Simulation summary

rev-vdW-DF2 run on LaRhSb2(101) in P4/nmm, #129, 12.0 Å film finished: DOS within ~0.2 eV of EF = 0.588 states/eV per atom
r²SCAN run on InAl2P2Sb(11-20) in P3m1, #156, 8.1 Å film finished: conduction band minimum below the vacuum level = 4.03 eV
mBEEF run on BaCrS2 in P4/nmm, #129, Cs_Ba, 1 in 8 (remark: doubtful: the moment doesn't fit the electron count, so bands are partly filled on this k-mesh) finished: total spin moment per cell = 0.551 μB, largest on-site spin moment = 3.578 μB
MS-B86bl run on Rb2Sc2Bi2Se in I4/mmm, #139 finished: DOS within ~0.4 eV of EF = 0.267 states/eV per atom
r2SCAN+D3(BJ)-ATM run on NbPdSi in Pnma, #62 finished: formation energy per atom = -0.74 eV atom⁻¹
HSE06 run on Y2Ni4Ga3Si in P-4m2, #115 finished: DOS within ~0.4 eV of EF = 0.459 states/eV per atom
r2SCAN+D3(BJ) run on RhCu3Al6(11-20) in P3m1, #156, 6.2 Å film (remark: doubtful: it includes the strain energy of another functional's geometry) finished: surface energy σ = 1.72 J m-2
vdW-DF2 run on CdSiN2 in Pna21, P substituting for N (site 2 of 2), 1 in 16 (remark: doubtful: it includes the strain energy of another functional's geometry) finished: substitution energy = 2.17 eV
r²SCAN run on Ni6CuGe in P-6m2, #187, Pt_Ni (site 1 of 2), 1 in 18 (remark: doubtful: it includes the strain energy of another functional's geometry) finished: substitution energy = -0.15 eV
HSE06 run on MoZn3 in Pm-3m, (111) surface, 4.4 Å film finished: work function φ = 4.33 eV
SCAN+rVV10 run on LiCuAl2Se4 in I-42m finished: atomic volume = 21.8 A^3/atom
vdW-DF3-opt2 run on Ba2AuIn4Ge3 in P-4m2 finished: formation energy per atom = -0.40 eV atom⁻¹
LDA run on HfAgZn in P-6m2, #187 finished: theoretical Eg = 0.00 eV
HSE06 run on Sr2Pt4NiSi3 in P-4m2, #115, Pt_Si^{×} (4-fold site), 30-atom cell finished: DOS within ~0.4 eV of EF = 0.407 states/eV per atom
r²SCAN run on AlB2-type MnB2, Lu_Mn, 1 in 8 finished: cell length a = 3.032 Å, unit cell dimension c = 3.169 Å, mean distance between the dopant and its 12 nearest neighbours = 2.426 Å, lattice volume change on a per-atom basis = 6.683 %
HSE06 run on La2Rh2Zn, (001)-oriented slab, about 12 Å thick (on the ordered crystal's own axes) finished: work function φ = 3.38 eV
GGA-PBEsol run on IrNi in R-3m, (10-10) surface, 5.3 Å film finished: surface energy σ = 2.89 J m-2
BEEF-vdW run on GaI2 in C2, #5, Vac_I^{×} (site 2 of 2), 48-atom cell (remark: doubtful) finished: theoretical largest spacing between adjacent energy levels near the Fermi level = 0.997 eV
LDA run on Au3Cu(11-20) in R-3m, #166, 4.3 Å film finished: DOS within ~0.2 eV of EF = 0.306 states/eV per atom
MACE-MPA-0 (machine-learned potential) run on TaNb3W3Mo in R3m, #160, Mo_Nb^{×} (next to 6 Nb and 2 W), 32-atom cell, from the pure elements finished: ΔEf = -0.14 eV
HSE06 run on In4GaAlSb6 in C2, #5, Sn_In (site 1 of 4), 12.5% Sn finished: DOS within ~0.4 eV of EF = 0.354 states/eV per atom
GGA-PBEsol run on Mg2Cd2Zn2Se5S in C2, #5 (remark: doubtful) finished: static dielectric constant ε0 = 9.4
r2SCAN+D3(BJ) run on Nb3TeCl7 in P-3m1, #164, 2D form, 2 layers finished: theoretical minimum direct band gap = 0.932 eV
GGA-PBEsol run on Zr3FeCu(110) in C2/m, #12, 9.1 Å film finished: work function φ = 3.32 eV
r²SCAN run on GdGa2 in P6/mmm, #191 finished: formation energy per atom = -0.74 eV atom⁻¹ [experiment: formation enthalpy -218.4 kJ/mol (high-temperature direct synthesis calorimetry)]
r2SCAN+D3(BJ) run on NbOBr2 in P-1, #2, 2D form, 1 layer (remark: doubtful) finished: harmonic average of the effective mass of holes over crystal directions = 4.527 m_0
LDA run on Al2Ga2N3P in Pm, #6 (remark: doubtful: it includes the strain energy of another functional's geometry) finished: mixing energy relative to Al4N3P and Ga4N3P in the Pm structure = 3.126 meV per atom
GGA-PBEsol run on InSbTe2(11-20) in R3m, #160, 6.4 Å film finished: surface energy σ = 0.35 J m-2
GGA-PBEsol run on SrMn2C2 in I4/mmm, (100) surface, 7.1 Å film finished: magnetic moment per atom = 0.37 μ_B/atom
OFR2 run on NbW4CN4 in P3m1, P substituting for N (site 3 of 4), 25% P finished: DOS within ~0.4 eV of EF = 0.468 states/eV per atom
HSEsol run on Ga2AlP3(010) in Cc, #9, 5.8 Å film finished: theoretical minimum direct band gap = 1.230 eV
GGA-PBEsol run on Bi3SbGe2O10 in P1 (remark: doubtful) finished: harmonic average of the effective mass of holes over crystal directions = 4.519 m_0